Calculated properties

| Compound | Space group | System | Theory | Remark | Result | expt. |
|---|---|---|---|---|---|---|
| Hf3Cr5 | Cmmm | - | MGGAC | doubtful | density of states within about 0.2 eV of the Fermi level 0.574 states/eV per atom; spin polarisation near the Fermi level -75.56 %; largest spin moment on one atom 3.119 μB | - |
| tetragonal La2MnRu3As4 | No. 115 | - | SevenNet-0 (machine-learned potential) | - | bulk modulus 104 GPa | - |
| TiZrCN | R3m | -1.6% uniaxial strain along [1-100] | v2-sregTM | - | density of states within about 0.2 eV of the Fermi level 0.303 states/eV per atom; mean Fermi velocity 6.586 10⁵ m/s | - |
| trigonal Zr6PdSn | No. 143 | - | HSE | - | theoretical band gap 0.00 eV | - |
| ZrTaBSn | P3m1 | - | r²SCAN | - | formation energy -0.54 eV per atom | - |
| orthorhombic HgBrI | No. 36 | at a pressure of 4 GPa | SG4 | - | median energy of the optical transitions 4.499 eV | - |
| MgK2SiSe4 | I-42m | - | mBEEF | - | hole mass (harmonic mean over directions) 1.456 m_e | - |
| tetragonal BaCrS2 | No. 129 | - | DFT-LDA | - | net magnetic moment 0.94 μB per atom | - |
| Mn4Co3Ni | Amm2 | - | r²SCAN | doubtful: a missing or small moment may come from starting with too little spin, or none | formation energy 0.39 eV per atom | - |
| tetragonal Hf3ZrO8 | No. 115 | - | GGA-PBEsol | doubtful | hole mass (harmonic mean over directions) 1.258 m_e | - |
| C6Br6 | P21/c | +1.5% biaxial strain in the (100) plane | CHGNet 0.3.0+D3(BJ) (machine-learned potential) | doubtful: it relaxed to a cell whose proportions differ from the given one's by over 8% | energy relative to the unstrained cell 0.202 meV/atom; mean in-plane stress, positive in tension 0.136 GPa | - |
| orthorhombic ReW3S4Se4 | No. 44 | - | HSE06+D3(BJ) | - | formation energy -0.70 eV per atom | - |
| NiPt3Te4 | Fmmm | +3% biaxial strain in the (001) plane | r²SCAN | - | lattice constant a 7.988 Å; lattice constant b 8.147 Å; lattice constant c 13.13 Å; density 8.976 g/cm³; mean distance to the nearest neighbour 2.565 Å; shortest distance from Ni to its first shell of neighbours 2.530 Å | - |
| TiSeS4 | P2/m | - | r2SCAN+D3(BJ) | - | onset of strong absorption (10 per μm) 1.101 eV; reflectance at 589 nm 36.76 %; refractive index at 589 nm 3.108; extinction coefficient at 589 nm 1.668; refractive index at 193 nm 0.742; extinction coefficient at 193 nm 2.045 | - |
| tetragonal Pb4CdS4Te | No. 87 | - | GGA-PBEsol | - | formation energy -0.47 eV per atom | - |
| L12 Fe3Ge | - | ε_[001] = -1%, uniaxial | r²SCAN | doubtful | volume 12.4 Å³ per atom | unstrained Fe3Ge (P63/mmc): volume = 12.21 Å³/atom (diffraction) |